| formula | symmetry | case | method | remark | result | experimental value |
|---|---|---|---|---|---|---|
| tetragonal Pt-Rh-In compound PtRhIn2 | P4/mmm | - | DFT (PBEsol) | doubtful | average electron speed at the Fermi level 6.648 10⁵ m/s | - |
| rhombohedral Ca-Pd-Cu compound Ca2Pd3Cu | R-3m | lattice parameters set to Ca2Pd3Ag values | DFT (r2SCAN) | - | c-axis resistivity scaling figure of merit (ρ0λ) 14.48 10⁻¹⁶ Ω m² | - |
| orthorhombic zinc tantalate | Imm2 | - | hybrid DFT (HSE06) | - | cell parameter a 5.616 Å; b 7.486 Å; cell length c 5.162 Å; ρ_calc 8.008 g/cm^3; average distance from each atom to its closest neighbor 1.937 Å | - |
| monoclinic Mg3PBrI2 | Pm | - | HISS+SOC | - | theoretical band gap 3.49 eV | - |
| AgHg2GaS4 | I-42m | - | HISS+SOC | without LO-TO splitting | top zone-centre optical mode 353 cm-1 | - |
| rock-salt indium(II) selenide | Fm-3m | - | RPA@r2SCAN | - | heat of formation -0.51 eV per atom | InSe (rhombohedral, R3m): formation enthalpy -118 kJ/mol (298 K) |
| zinc aluminate spinel | Fd-3m | -1.5% (001) biaxial strain | DFT (r2SCAN) | - | V/N 9.3 A^3/atom | unstrained ZnAl2O4 (Fd-3m): volume 9.44 Å³/atom (diffraction) |
| trigonal zirconium oxide (Zr2O) | P-3m1 | - | SCAN | - | theoretical band gap 0.00 eV | - |
| cubic copper gold iodide (CuAu3I4) | P-43m | - | B3LYP | doubtful: it includes the strain energy of another functional's geometry | mixing enthalpy with respect to F-43m CuI and F-43m AuI 4.402 meV per atom | - |
| tetragonal Mg-Cu-Ga compound Mg6CuGa | I4/mmm | - | HSEsol | - | theoretical band gap 0.00 eV | - |
| K2BaSrI6 | R3 | -1.5% biaxial strain in the (0001) plane, other dimensions held | DFT (r2SCAN) | - | total (electronic + ionic) dielectric constant 5.6 | - |
| Co2B | I4/mcm | +0.8% biaxial strain in the (001) plane | MACE-MPA-0 (machine-learned potential) | - | E(ε) − E(0) 1.495 meV per atom; average in-plane stress (tensile positive) 3.416 GPa | - |
| BaTiO3 | R-3 | - | DFT (r2SCAN) | - | highest zone-center phonon frequency of the computed cell 692.0 cm-1 | - |
| rhombohedral strontium scandium oxide (Sr3Sc4O9) | R3 | - | rigid-ion Morse (force field) | doubtful | Voigt–Reuss–Hill shear modulus 61.72 GPa; modulus of elasticity (Hill average) 160.1 GPa; elastic stiffness coefficient c11 228.1 GPa; elastic stiffness coefficient c12 99.65 GPa; elastic stiffness coefficient c13 67.26 GPa; elastic stiffness coefficient c33 260.6 GPa | - |
| orthorhombic Bi4Se3O4 | Amm2 | - | hybrid DFT (HSE06) | - | heat of formation -0.77 eV per atom | - |
| orthorhombic tantalum tungsten molybdenum arsenide (TaWMo2As4) | Pmm2 | - | DFT (r2SCAN) | - | electron-phonon interaction constant lambda 0.317; mean free path le of conduction electrons at room temperature 6.258 nm | - |
| cubic magnesium zinc selenide (Mg3ZnSe4) | P-43m | - | DFT (r2SCAN) | - | ρ_calc 3.714 g/cm^3; average distance from each atom to its closest neighbor 2.513 Å; cell parameter a 5.878 Å; average of the 4 shortest interatomic distances from the Se site 2.546 Å | - |
| hexagonal Sr-Cd compound SrCd5 | P6/mmm | - | SOGGA11 | doubtful: it relaxed to a cell whose proportions differ from the given one's by over 8% | density of states within about 0.2 eV of the Fermi energy 0.511 states/eV per atom | - |
| antiperovskite tetramanganese nitride | Pm-3m | +0.5% strain applied along the [001] axis | DFT (PBEsol) | doubtful | magnetic moment per atom 0.31 μB/atom | unstrained Mn4N (ε, Pm-3m): saturation moment per atom 0.234 μB (77 K) |
| tetragonal lanthanum copper phosphide (LaCuP2) | I-4m2 | lattice parameters set to YCuP2 values | PBEsol+SOC | - | theoretical band gap 0.00 eV | - |
| tetragonal Y-Cd-Cu compound YCdCu | I4mm | - | r2SCAN+SOC | - | density of states within about 0.2 eV of the Fermi energy 0.599 states/eV per atom; average electron speed at the Fermi level 5.250 10⁵ m/s | - |
| MoPt3Al2 | P4/mmm | - | HSE12s | - | lowest optical phonon frequency at Γ (imaginary shown as negative) 50.16 cm-1 | - |
| rhombohedral K2SrGeCl6 | R3 | - | hybrid DFT (HSE06) | doubtful: it includes the strain energy of another functional's geometry | heat of formation -1.86 eV per atom | - |
| Pd5AlGe | P4/mmm | - | DFT (PBEsol) | - | heat of formation -0.61 eV per atom | - |